DFT results

crystal	symmetry	method	atomic volume [Å3/atom]	experiment
ErPaN2Se	I4mm	r²SCAN	18	-
PuSeF	P21/m	r²SCAN	24	-
CsIn2TiI6	Cm	r²SCAN+U+rVV10	40	-
CaY2Au4In	R-3m	r²SCAN	22	-
ZrTi2Au	P42/mmc	r²SCAN	18	-
Ba2Sb	I4/mmm	r²SCAN+rVV10	43	-
Y6PTe3Se2	C2/m	r²SCAN+rVV10	26	-
Tl8Br4Cl3F	C2/m	r²SCAN+rVV10	32	-
Tl5AuBr8	I-4	r²SCAN+rVV10	33	-
C10H18MnN2O8	P21/c	r²SCAN+rVV10	9	-
Co5(P2O7)4	P-1	r²SCAN+U	12	-
Ba3Pt2Ag4	C2/m	r²SCAN	28	-
TlPbVCl6	P312	r²SCAN+U+rVV10	30	-
CsCaP3O9	Pnma	r²SCAN	17	volume = 16.98 Å³/atom (293 K, diffraction)
Ti5Si4	P41212	r²SCAN	15	-
KAgCl4	C2/c	r²SCAN+rVV10	26	-
SrScAsH2	Cmcm	r²SCAN	17	-
Ba4Fe3O10	Cmce	r²SCAN+U	14	-
K2YbHgF6	C2	r²SCAN	18	-
VMnIr2	Pmm2	r²SCAN	14	-
SrCa2FeH8	P-3m1	r²SCAN	11	-
Mg2AuZn6	C2/m	r²SCAN	16	-
ordered VBr1.5Cl0.5	C2/m	r²SCAN+U+rVV10	25	-
Ho2O2(CN2)	P-3m1	r²SCAN	14	-
SnHF3	P21/c	r²SCAN+rVV10	14	-
Ca4Zn3Sn	R-3m	r²SCAN	25	-
Rb2HgGa2Cl6	P-1	r²SCAN+rVV10	33	-
KAmS2	R-3m	r²SCAN+rVV10	27	-
Y5Co3	I4/mcm	r²SCAN	23	-
Sc3PdGa3Ge2	P-62m	r²SCAN	17	-
CaSe2O5	Pbcn	r²SCAN	16	CaSe2O5 (Pbca): volume = 14.98 Å³/atom (diffraction)
Rb5O2I	Cmcm	r²SCAN+rVV10	33	-